Simulation summary

DFT (PBEsol) predicts that BaFeZnF6 [P312] has a cell volume per atom of 15.6 Å³/atom.
Experimentally, SrAg5 (P6/mmm) has a volume of 21.29 Å³/atom (diffraction). DFT (PBEsol) gives SrAg5 [P6/mmm] a cell volume per atom of 20.8 Å³/atom.
PET-OMAD-S (machine-learned potential) predicts that ordered In0.5Al0.5N [P3m1] (at 2.5 GPa) has a cell volume per atom of 12.7 Å³/atom.
PET-OMat-S (machine-learned potential) gives In5AlN4As2 [P3m1] a cell volume per atom of 18.8 Å³/atom.
Measurements on unstrained ZrGeO4 (I41/a) find a volume of 10.41 Å³/atom (diffraction). rigid-ion Morse (force field) gives ZrGeO4 (zirconium germanate) [Cmmm] (-0.75% isotropic strain within the (010) plane) a cell volume per atom of 10.9 Å³/atom.
r2SCAN+SOC gives ZrVC [I-42d] a cell volume per atom of 14.0 Å³/atom.
r2SCAN meta-GGA gives ZrAl3-type Pd3In (-2% isotropic strain within the (100) plane) a cell volume per atom of 15.7 Å³/atom.
r2SCAN+rVV10 gives In2CO [R-3m] a cell volume per atom of 14.6 Å³/atom.
When unstrained WO3 (P21/c) is measured, the volume is 13.22 Å³/atom (diffraction). WC gives WO3 (tungsten trioxide) [Pbcm] (uniaxially strained by -0.75% along [100]) a cell volume per atom of 13.9 Å³/atom.
r2SCAN+D4 gives LiSr2AuO4 [P4/mmm] a cell volume per atom of 13.8 Å³/atom.
HSE06 hybrid DFT gives In3Ga2AsSb4 [R3m] (-0.75% uniaxial strain along [0001]) a cell volume per atom of 31.1 Å³/atom.
DFT-LDA gives ordered GaTe0.5Se0.5 [P4mm] a cell volume per atom of 22.2 Å³/atom.